Computed values

tetragonal TiAg2Cs2S4 [P42/mcm] by BLYP => lattice parameter a 6.286 Å, c-axis lattice parameter 14.388 Å [expt.: a = 6.024, c = 13.566 Å (153 K, X-ray diffraction)]
orthorhombic Nb2CaO6 [Pbcn] by r2SCAN+rVV10 => computed minimum direct band gap 4.24 eV
B19 PtTi [Pmma] by optB88-vdW => spin magnetic moment of Ti 0.00 μB
Cr3C2 [Pnma] by r2SCAN+rVV10 => mean atomic volume 8.8 Å³ per atom [expt.: volume 8.98 Å³/atom (diffraction)]
RhGa3 [P42/mnm] by r²SCAN => formation enthalpy -0.43 eV/atom [expt.: formation enthalpy -179 kJ/mol (by direct synthesis calorimetry)]
monoclinic Hg3Se2Br2 [C2/m] by RPBE (remark: it relaxed far from the starting structure) => lattice parameter a 20.800 Å, b-axis length 10.412 Å, c-axis lattice parameter 10.274 Å, beta 88.18 deg [expt.: a = 17.529, b = 9.408, c = 9.775 Å (on the paper's own axes)]
tetragonal V5Si3 by r2SCAN-L => net magnetic moment μ 0.00 μB per atom
kesterite-type SnZnCu2S4 by r2SCAN+rVV10 => lattice parameter a 5.391 Å, c-axis lattice parameter 10.778 Å [expt.: a = 5.427 Å (tetragonal)]
hcp Zn by r2SCANh (remark: the same as without the splitting, since it has no polar mode) => NAC-corrected ω_max at Γ 132 cm^-1
BiPS4 [Ibca] by r2SCAN0 => formation enthalpy -0.38 eV/atom
CeVO4 [I41/amd] by optB86b-vdW => spin magnetic moment of Ce 0.72 μB
cubic Mo4GaS8 by AM05 => mean atomic volume 17.4 Å³ per atom [expt.: volume 17.77 Å³/atom (diffraction)]